[DFT-PBE] orthorhombic Ta2O5 (Pmmn, no. 59), -0.5% biaxial strain in the (010) plane: volume = 14.1 Å³/atom; vs experimental value: unstrained Ta2O5 (Pmmm): volume = 12.73 Å³/atom (diffraction)
[DFT-PBE] tetragonal ZrTiO4 (P-4m2, no. 115), at 4 GPa: volume = 10.6 Å³/atom
[DFT-PBE] rhombohedral Bi2LuAlO6 (R3, no. 146): volume = 16.2 Å³/atom
[DFT-PBE] alpha-LiAlO2, at 6 GPa: volume = 7.9 Å³/atom; vs experimental value: LiAlO2 (P41212) at ambient pressure: volume = 10.52 Å³/atom (diffraction)
[MACE-MPA-0 (machine-learned potential)] RuB2 (Pmmn), +2% uniaxial strain along [001]: volume = 9.0 Å³/atom; vs experimental value: unstrained RuB2 (Pmmn): volume = 8.97 Å³/atom (diffraction)
[PET-OMAD-S+D3(BJ) (machine-learned potential)] KAgZrS3 (Cmcm): volume = 20.7 Å³/atom
[DFT (LDA)] Sr3HfNb2O9 (Cmmm), at 2 GPa: volume = 12.8 Å³/atom
[GFN1-xTB (tight binding)] monoclinic WMo4S10 (Cm, no. 8), +3% biaxial strain in the (100) plane: volume = 18.2 Å³/atom